DFT results

crystal & space group & system & functional & remark & result & experiment \\
\hline
MgZnO2 & R-3m & +2% uniaxial strain along [1-100] & rigid-ion Morse (force field) & - & lowest q = 0 optical phonon frequency ν$_{opt}$ (minus sign if imaginary) 178.6 1/cm & - \\
monoclinic ordered Ge$_{0.5}$Si$_{0.5}$O$_{2}$ & C2 & uniaxial strain ε = -1% along [001] & rSCAN & doubtful & directional harmonic mean hole mass ⟨1/m$_{h}$*⟩⁻¹ 4.149 m₀ & - \\
orthorhombic ordered Hf$_{0.5}$Zr$_{0.5}$O$_{2}$ & Cmmm & (001)-plane biaxial strain: +0.5% & GLLB-SC & doubtful & electron effective mass 1.01 m₀ & - \\
monoclinic Rb$_{4}$NCl & C2/m & (001)-plane biaxial strain: -1.2% & PET-OMat-S (machine-learned potential) & doubtful: it relaxed to a cell whose proportions differ from the given one's by over 8% & energy relative to the unstrained structure 0.271 meV atom⁻¹; avg. in-plane stress (+ = tension) -0.065 GPa & - \\
Na3PS4 & P-421c & at 6 GPa & PET-OMat-S (machine-learned potential) & - & atomic volume 18.5 Å3/atom & Na3PS4 (P-421c) at ambient pressure: volume 21.44 Å³/atom (300 K, diffraction) \\
monoclinic NaAgIn$_{2}$S$_{4}$ & C2/m & under an applied pressure of 1 GPa & HSE06@PBE & - & calculated band-gap energy 2.01 eV & - \\
tetragonal NaBr$_{2}$F & P4/mmm & under an applied pressure of 1.5 GPa & PBE & - & atomic volume 23.4 Å3/atom & - \\
tetragonal FeCu$_{3}$Co$_{4}$Mn$_{4}$Ni$_{4}$ & I4mm & - & PET-OMat-S (machine-learned potential) & - & atomic volume 11.6 Å3/atom & - \\
monoclinic GeSi$_{2}$N$_{4}$ & Pm & (100)-plane biaxial strain: +1.5% & GFN1-xTB (tight binding) & - & atomic volume 12.0 Å3/atom & - \\
tetragonal PbSrTa$_{2}$O$_{6}$ & P4/mmm & (110)-plane biaxial strain: -0.75% & r2SCAN & - & length of lattice vector a 4.039 Å; lattice constant c 8.048 Å; D$_{calc}$ 9.519 g cm⁻³; average nearest-neighbor distance 2.172 Å; distance from oxygen to the closest atom in its first coordination shell 1.993 Å; longest O bond length in the first coordination shell 2.031 Å & - \\
trigonal MgCd$_{3}$Zn$_{2}$O$_{6}$ & P3m1 & P3m1 configuration, 0% heteroatomic pairs & PBE & - & total energy minus that of the P3m1 configuration in which 25% of pairs are unlike -1.292 meV atom⁻¹ & - \\
trigonal CO$_{2}$ & P3$_{2}$21 & - & SevenNet-l3i5 (machine-learned potential) & - & energy per atom referenced to the P6422 structure -119.6 meV atom⁻¹ & - \\
cubic MgSr$_{2}$TeO$_{6}$ & Fm$\bar{3}$m & fixed MgBa$_{2}$TeO$_{6}$ cell & HSE06 & - & calculated band-gap energy 3.80 eV & - \\
tetragonal SnP & - & - & LDA & - & ΔE$_{f}$ -0.06 eV/atom & - \\
tetragonal LiFeVF$_{6}$ & P4$_{2}$nm & - & r2SCAN & - & magnetic moment per atom 0.00 μ_B/atom & - \\
orthorhombic Li$_{5}$PS$_{4}$Cl$_{2}$ & Amm2 & uniaxial strain ε = +1.5% along [010] & r2SCAN & - & longest Li bond length in the first coordination shell 2.701 Å & - \\
tetragonal CuCo$_{7}$ & P4/mmm & - & EAM (force field) & - & lowest q = 0 optical phonon frequency ν$_{opt}$ (minus sign if imaginary) 74.79 1/cm & - \\
InGaS2 & P4/mmm & - & MACE-MPA-0 (machine-learned potential) & - & bulk modulus 51 GPa & - \\
ThCr2Si2-type LaCo$_{2}$P$_{2}$ & - & - & PBE & - & D(E) averaged from about 0.2 eV below to about 0.2 eV above E$_{F}$ 0.836 states/eV per atom & - \\
monoclinic MnFeGe$_{2}$ & P2$_{1}$ & uniaxial strain ε = +1.6% along [100] & r2SCAN & - & magnetic moment per atom 1.09 μ_B/atom & - \\
trigonal LiNiO$_{6}$I & P312 & - & SevenNet-l3i5 (machine-learned potential) & - & atomic volume 11.6 Å3/atom & - \\
monoclinic Cs$_{2}$SiS$_{4}$ & C2/m & fixed Cs$_{2}$SiSe$_{4}$ cell & r2SCAN0 & - & calculated smallest direct gap 4.859 eV & - \\
rock-salt SrTe & Fm-3m & - & PBE & - & atomic volume 37.8 Å3/atom & - \\
HfNb3O8 & C2/m & - & PET-OMat-S (machine-learned potential) & - & bulk modulus 210 GPa & - \\
monoclinic ordered Na$_{0.25}$Li$_{0.75}$H$_{2}$N & C2 & under an applied pressure of 1.5 GPa & PBEsol & doubtful & directional harmonic mean hole mass ⟨1/m$_{h}$*⟩⁻¹ 3.045 m₀ & - \\
HfZr2SnS8 & I-4 & - & PBE & - & electron effective mass 0.52 m₀ & - \\
tetragonal ordered Zr$_{0.75}$Ti$_{0.25}$O$_{2}$ & I$\bar{4}$2m & - & PBE & - & ΔE$_{f}$ -3.33 eV/atom & - \\
orthorhombic MoMn$_{5}$Ir$_{2}$ & Amm2 & - & MACE-MPA-0 (machine-learned potential) & - & lowest q = 0 optical phonon frequency ν$_{opt}$ (minus sign if imaginary) 71.88 1/cm & - \\
orthorhombic Ba$_{5}$VSn$_{4}$O$_{15}$ & Cmmm & - & PBE+U & - & largest single-site spin moment (m$_{max}$) 1.140 μ_B & - \\
Cd2ZnTe3 & Cm & -1% uniaxial strain along [001] & PBE & - & atomic volume 33.8 Å3/atom & - \\
orthorhombic KBaI$_{3}$ & Pnma & - & WC & - & ΔE$_{f}$ -1.98 eV/atom & - \\
monoclinic LiCa$_{4}$GaAs$_{4}$ & Cm & - & PBE & - & G$_{VRH}$ 26.24 GPa; E$_{VRH}$ 65.23 GPa & - \\